{"compound": "O4TiV", "space_group": "P21/m", "method": "DFT (r2SCAN)", "net magnetic moment μ [μB per atom]": 0.17}
{"compound": "CaCu5-type Co5La", "space_group": "P6/mmm", "system": "+2% biaxial strain in the (0001) plane", "method": "rVV10", "net magnetic moment μ [μB per atom]": 1.12, "observed": "unstrained Co5La (P6/mmm): saturation moment per atom = 1.22 μB"}
{"compound": "AsIn2Ni8", "space_group": "P4/mmm", "method": "DFT (PBE)", "net magnetic moment μ [μB per atom]": 0.00}
{"compound": "CrPbO4", "space_group": "Cmmm", "system": "+1% biaxial strain in the (001) plane", "method": "DFT (PBE)", "net magnetic moment μ [μB per atom]": 0.33}
{"compound": "CaF7NaNi2", "space_group": "Imma", "method": "PBE+U", "net magnetic moment μ [μB per atom]": 0.00}
{"compound": "GaSe4V", "space_group": "Cmmm", "method": "DFT (PBEsol)", "net magnetic moment μ [μB per atom]": 0.03}
{"compound": "CoMo3Ru6", "space_group": "P3m1", "method": "DFT (r2SCAN)", "net magnetic moment μ [μB per atom]": 0.18}
{"compound": "BaFe2HfO6", "space_group": "R32", "method": "DFT (PBEsol)", "net magnetic moment μ [μB per atom]": 0.61}
{"compound": "Mn2SnV", "space_group": "Ama2", "method": "DFT (PBEsol)", "remark": "doubtful", "net magnetic moment μ [μB per atom]": 0.74}
{"compound": "L12 Co3Pt", "system": "at 10 GPa", "method": "DFT (PBEsol)", "net magnetic moment μ [μB per atom]": 1.35}
{"compound": "Al2CoNi", "space_group": "P4/mmm", "method": "DFT (LDA)", "net magnetic moment μ [μB per atom]": 0.00}
{"compound": "HfO6RuSn2", "space_group": "P4/mmm", "system": "at 16 GPa", "method": "DFT (PBEsol)", "net magnetic moment μ [μB per atom]": 0.08}
{"compound": "Sr4Ni3F14", "space_group": "P-62m", "method": "DFT (r2SCAN)", "net magnetic moment μ [μB per atom]": 0.10}
{"compound": "MoReS4", "space_group": "P-6m2", "method": "DFT (LDA)", "net magnetic moment μ [μB per atom]": 0.00}
{"compound": "Cr2O4Pt", "space_group": "Imma", "method": "DFT (r2SCAN)", "net magnetic moment μ [μB per atom]": 0.94}
{"compound": "stannite Cu2MnS4Sn", "method": "PBE+U", "net magnetic moment μ [μB per atom]": 0.62, "observed": "saturation moment per atom = 0.5875 μB (in a saturating field, 1.4 K, vibrating-sample magnetometry)"}